Calculated properties

Ta2AsP (Imm2) (-3% equibiaxial strain in (001)) was studied in PBE, where its volume equals 16.3 Å³/atom.
HfTi4S3Se7 (P3m1) (+2.4% biaxial strain in the (0001) plane) was studied in PBE+D3(BJ), where its volume equals 21.2 Å³/atom.
Within SevenNet-0 (machine-learned potential), B2 CuZr is found to have a volume of 17.5 Å³/atom.
Within EAM (force field), Fe2Co2PtNi (P4mm) is found to have a volume of 11.5 Å³/atom.
Al4AsSb3 (I-42m) (+2.4% equibiaxial strain in (001)) was studied in SCAN, where its volume equals 28.3 Å³/atom.
Ta2CN (P4/nmm) (+3% biaxial strain in the (100) plane) was studied in WC, where its volume equals 11.2 Å³/atom.
Within MACE-MPA-0 (machine-learned potential), Cd2SnGeO6 (R3) (+0.8% equibiaxial strain in (0001)) is found to have a volume of 12.8 Å³/atom.
GeSiO4 (Ima2) was studied in MACE-MPA-0 (machine-learned potential), where its volume equals 21.0 Å³/atom.
Ga2InAl2N5 (R3m) (-1% biaxial strain in the (0001) plane) was studied in SevenNet-l3i5 (machine-learned potential), where its volume equals 9.7 Å³/atom.
TiTaNb5N7 (I4mm) was studied in PET-OMat-S (machine-learned potential), where its volume equals 10.8 Å³/atom.
inverse perovskite Sc3AlC was studied in revPBE, where its volume equals 18.7 Å³/atom.
KNaP2O6 (R3) was studied in PBE, where its volume equals 11.5 Å³/atom.
When unstrained Cs2AgInCl6 (Fm-3m) is measured, the volume is 28.68 Å³/atom (213 K, diffraction). Within PBE, cesium silver indium chloride double perovskite (+1.5% equibiaxial strain in (001)) is found to have a volume of 30.9 Å³/atom.
When unstrained Al2O3 (Pna21) is measured, the volume is 9.03 Å³/atom (diffraction). kappa-aluminum oxide (+1% equibiaxial strain in (001)) was studied in rigid-ion Morse (force field), where its volume equals 8.8 Å³/atom.
As measured, unstrained BN (F-43m) has a volume of 5.91 Å³/atom (diffraction). Within r2SCAN+rVV10, BN (boron nitride) (Fmm2) (+2.4% equibiaxial strain in (010)) is found to have a volume of 9.3 Å³/atom.
MgSiNSb (P3m1) (-1% strain applied along the [0001] axis) was studied in RPBE, where its volume equals 20.5 Å³/atom.